SevenNet-l3i5 (machine-learned potential) run on La2LuAlO6 (R-3) finished: C44 = 51.82 GPa, ν (Hill average) = 0.330, polycrystalline P-wave velocity = 5.701 km s⁻¹, polycrystalline shear wave velocity = 2.875 km s⁻¹, ΘD (elastic) = 409.1 K
r2SCAN run on AgCrS2 (R3m) finished: C44 = 21.80 GPa, largest atomic spin magnetic moment = 3.042 Bohr magnetons, ν (Hill average) = 0.331, polycrystalline P-wave velocity = 5.058 km s⁻¹, polycrystalline shear wave velocity = 2.541 km s⁻¹, ΘD (elastic) = 322.1 K [experimental value: ordered moment = 2.66 μB (for Cr, 1.5 K, neutron powder diffraction)]